Calculated properties

| Formula | Space group | System | Theory | Result | observed |
|---|---|---|---|---|---|
| NdLaCo10 | Pmmm | - | PBE | unit cell dimension a 3.963 Å; lattice constant b 4.972 Å; c 8.691 Å; volumetric mass density 8.460 g cm⁻³; average nearest-neighbor distance 2.505 Å; shortest center-to-vertex distance in the La coordination polyhedron 2.915 Å | - |
| RhAl3 | Pm-3m | - | PBEsol | unit cell dimension a 3.852 Å; volumetric mass density 5.343 g cm⁻³; average nearest-neighbor distance 2.724 Å; shortest center-to-vertex distance in the Rh coordination polyhedron 2.724 Å; maximum first-shell bond length around rhodium 2.724 Å | - |
| Hg3NiO4 | P6_3mc | - | PBE+U | unit cell dimension a 7.262 Å; c 5.791 Å | - |
| Mn3Pt9B5 | Amm2 | - | PBE | unit cell dimension a 3.105 Å; lattice constant b 15.68 Å; c 9.015 Å | - |
| HfW2VN2 | P4mm | under 6 GPa | LDA | unit cell dimension a 3.044 Å; c 7.441 Å; volumetric mass density 15.05 g cm⁻³; average nearest-neighbor distance 2.108 Å; shortest center-to-vertex distance in the N coordination polyhedron 1.969 Å; maximum first-shell bond length around nitrogen 2.229 Å | - |
| CaCoNbO5 | C2/c | - | PBE+U | unit cell dimension a 6.708 Å; lattice constant b 9.245 Å; c 7.535 Å; lattice parameter β (conventional cell) 113.4 deg | - |
| SnSi4 | R3m | +1.5% biaxial strain in the (0001) plane | PBEsol | unit cell dimension a 4.052 Å; c 48.82 Å; volumetric mass density 3.316 g cm⁻³; average nearest-neighbor distance 2.403 Å; shortest center-to-vertex distance in the Sn coordination polyhedron 2.530 Å; maximum first-shell bond length around tin 2.595 Å | - |
| Ba3BPO7 | P6_3mc | +0.75% uniaxial deformation along [0001] | r2SCAN | unit cell dimension a 5.512 Å; c 14.81 Å; volumetric mass density 4.822 g cm⁻³; average nearest-neighbor distance 1.778 Å; shortest center-to-vertex distance in the O coordination polyhedron 1.391 Å; maximum first-shell bond length around oxygen 1.540 Å | unstrained Ba3BPO7 (hexagonal, P63mc): density 4.883 g/cm³ (calculated from X-ray cell); unstrained Ba3BPO7 (P63mc): a = 5.49, c = 14.755 Å |